According to DFT-PBE, the Co-Ag-Cu compound CoAgCu in P3m1, #156 (-4.5% (0001) biaxial strain) has a magnetic moment of 0.00 μB/atom.
According to rVV10, MnSbS3 in R-3, #148 (-2.4% (0001) biaxial strain, out-of-plane dimension fixed) has a magnetic moment of 0.00 μB/atom.
According to DFT-PBE, the Zr-Fe-Co compound Zr8FeCo3 in C222, #21 has a magnetic moment of 0.00 μB/atom.
At the DFT-PBE level, YNiB2C2 in I4/mmm, #139 shows a magnetic moment of 0.00 μB/atom.
When unstrained MnSi (B20, P213) is measured, the saturation moment per atom is 0.2 μB (spontaneous moment per Mn; helimagnetic in zero field). At the DFT-PBEsol level, B20 MnSi (-1.6% (001) biaxial strain) shows a magnetic moment of 0.42 μB/atom.
At the DFT-PBE level, alpha-VSO5 in P4/n, #85 (moments aligned ferromagnetically) shows a magnetic moment of 0.14 μB/atom.
At the DFT-PBEsol level, lead bismuth vanadium oxide (Pb2BiVO6) in P4/mmm, #123 (remark: not the ground state) shows a magnetic moment of 0.10 μB/atom.
According to PBE+U, LiFeOF2 in C2/c has a magnetic moment of 0.00 μB/atom.
At the DFT-HSE06 level, magnesium cobalt oxide (MgCoO2) in R-3m, #166 (at 4 GPa) shows a magnetic moment of 0.75 μB/atom.
At the DFT-PBE level, manganese iron zinc carbide (Mn2FeZnC) in P4/mmm, #123 shows a magnetic moment of 1.21 μB/atom.
At the DFT-PBEsol level, Eu6AgIn in P-6m2 shows a magnetic moment of 5.63 μB/atom.
According to PBE+U, calcium indium vanadium oxide (Ca2InVO6) in C2/m, #12 has a magnetic moment of 0.00 μB/atom.
According to DFT-PBEsol, copper iron platinum fluoride (CuFePt2F12) in P-1, #2 (-0.75% [100] uniaxial strain) has a magnetic moment of 0.31 μB/atom.
According to DFT-PBE, CdNiCl4 in I-4 (on the lattice of CdZnCl4) has a magnetic moment of 0.33 μB/atom.
Measurements on Fe3Ge (Fm-3m) find a saturation moment per atom of 1.323 μB (saturation magnetisation). At the DFT-r2SCAN level, D03 Fe3Ge shows a magnetic moment of 1.71 μB/atom.
Experiment gives unstrained Fe0.5Ni0.5 (alloy, Fm-3m) a saturation moment per atom of 1.65 μB (magnetisation). At the DFT-PBEsol level, the Ni-Fe compound NiFe in R-3m, #166 (+1% (0001) biaxial strain) shows a magnetic moment of 1.57 μB/atom.